## hexagonal Fe3In2GaO9 [P63/mcm]
r²SCAN+U results
net spin moment: 0.00 μB/atom

## tetragonal CoSn2Si2 [P-4m2]
r²SCAN results
formation enthalpy: 0.12 eV per atom

## tetragonal Ba4Mn2Ta2O11F [P42/mmc]
r²SCAN results
incompressibility: 146 GPa

## cubic Co7Si [Im-3m]
r²SCAN results
formation enthalpy: -0.11 eV per atom

## rhombohedral Ga7Al4As11 [R3m]
r²SCAN results
incompressibility: 74 GPa

## Ca2MgS3 [Pnma], (101) surface
r²SCAN results
VBM depth below vacuum: 4.87 eV

## tetragonal Sr3VO5 [I4/mcm]
r²SCAN+U results
theoretical density: 5.12 g/cc
formation energy with respect to competing phases: 1 meV atom⁻¹

## monoclinic TiMn3RuP4 [P21/m]
r²SCAN+rVV10 results
volume: 14.5 Å3/atom

## super-tetragonal BiFeO3
r²SCAN+U results
volume: 13.3 Å3/atom
expt.: BiFeO3 (R3c): volume = 12.36 Å³/atom (296 K, diffraction)

## triclinic ZnTi2GeS6 [P-1]
r²SCAN+rVV10 results
volume: 19.6 Å3/atom

## tetragonal PtSiO4 [I41/a]
r²SCAN results
calculated direct band gap: 2.01 eV

## tetragonal NiSiBO4 [I-4], u: 6.0, double counting: following, bands: r2scan, kelvin: 600
r²SCAN+DMFT at 600 K with U = 6 eV results
relative DMFT spectral weight of the magnetic ions at the poorer gap edge (taken as 0 for no gap or a gap set by a wide band): 92 %